Simulation summary

Li2ZrWO6 (space group R3) (-4.5% biaxial strain in the (0001) plane) was studied in SevenNet-0+D3(BJ) (machine-learned potential), where its volume per atom equals 10.4 A^3/atom.
CdCl2 (space group P-4m2) was studied in MACE-MPA-0+D3(BJ) (machine-learned potential), where its volume per atom equals 29.3 A^3/atom. In the lab, CdCl2 (R-3m) shows a volume of 24.94 Å³/atom (diffraction).
Within GFN1-xTB (tight binding), 2H-GaP is found to have a volume per atom of 22.5 A^3/atom. Experimentally, GaP (F-43m) has a volume of 20.24 Å³/atom (diffraction).
Within GFN1-xTB (tight binding), ordered Ga0.75Al0.25P (space group Amm2, #38) ((001) biaxial strain, ε = +1%) is found to have a volume per atom of 22.4 A^3/atom.
Within GFN1-xTB (tight binding), ordered AlP0.25As0.75 (space group I-42m, #121) is found to have a volume per atom of 21.5 A^3/atom.
Within PET-OMat-S (machine-learned potential), ordered Al0.5Ga0.5As (space group P-4m2, #115) ((001) biaxial strain, ε = -0.8%) is found to have a volume per atom of 23.5 A^3/atom.
Within SevenNet-l3i5 (machine-learned potential), CoNi2Si6 (space group I4/mmm, #139) ((110) biaxial strain, ε = -1%) is found to have a volume per atom of 13.1 A^3/atom.
Within CHGNet 0.3.0 (machine-learned potential), rock-salt YAs (ε_[001] = -1.5%, uniaxial) is found to have a volume per atom of 24.6 A^3/atom. Experiment gives unstrained YAs (Fm-3m) a volume of 24.21 Å³/atom (diffraction).
GaAlO3 (space group Cc, #9) was studied in MACE-MPA-0 (machine-learned potential), where its volume per atom equals 13.3 A^3/atom.
B32 LiZn was studied in r2SCAN meta-GGA, where its volume per atom equals 14.3 A^3/atom. Measurements on it find a volume of 15.14 Å³/atom (diffraction).
B3NPAs (space group Cm, #8) (at a pressure of 10 GPa) was studied in MACE-MPA-0 (machine-learned potential), where its volume per atom equals 10.1 A^3/atom.
Within DFT (PBEsol), Cs2SiTe4 (space group P-1, #2) is found to have a volume per atom of 42.2 A^3/atom.
cubic Cs2AgSbBr6 was studied in PET-MAD-S 1.6+D3(BJ) (machine-learned potential), where its volume per atom equals 34.5 A^3/atom.
ordered Ta0.5Nb0.5C (space group P-6m2, #187) ((0001) biaxial strain, ε = +1.5%) was studied in DFT (PBE), where its volume per atom equals 11.9 A^3/atom.
Within DFT (PBE), KLiNb2O6 (space group R3m, #160) ((0001) biaxial strain, ε = +0.8%) is found to have a volume per atom of 17.4 A^3/atom.
Within PET-OMat-S+D3(BJ) (machine-learned potential), CrO3 (space group Ama2, #40) ((001) biaxial strain, ε = -3.6%) is found to have a volume per atom of 14.0 A^3/atom. In the lab, unstrained CrO3 (Ama2) shows a volume of 14.71 Å³/atom (diffraction).
Hf3InN4 (space group Pm-3m, #221) was studied in DFT (PBE), where its volume per atom equals 12.2 A^3/atom.
Within GFN1-xTB (tight binding), PbSi3C4 (space group Cm, #8) is found to have a volume per atom of 12.5 A^3/atom.
Within MACE-MPA-0 (machine-learned potential), Cd4SSeTe2 (space group P3m1, #156) is found to have a volume per atom of 32.5 A^3/atom.
zinc-blende ZnSe (ε_[110] = +2.4%, uniaxial) was studied in MACE-MPA-0 (machine-learned potential), where its volume per atom equals 24.0 A^3/atom. Measurements on unstrained ZnSe (F-43m) find a volume of 22.76 Å³/atom (diffraction).
AcN (space group P63mc) (-0.75% biaxial strain in the (0001) plane) was studied in r2SCAN meta-GGA, where its volume per atom equals 24.9 A^3/atom.
Within PET-MAD-S 1.6 (machine-learned potential), Na2SnAs2 (space group Ibam, #72) is found to have a volume per atom of 28.0 A^3/atom.
ordered Hf0.5Zr0.5O2 (space group Pc, #7) ((100) biaxial strain, ε = -0.75%) was studied in DFT (PBE), where its volume per atom equals 11.7 A^3/atom.
Ni4SiGe3 (space group Pm) (-1% uniaxial strain along [001]) was studied in PET-OMat-S (machine-learned potential), where its volume per atom equals 13.2 A^3/atom.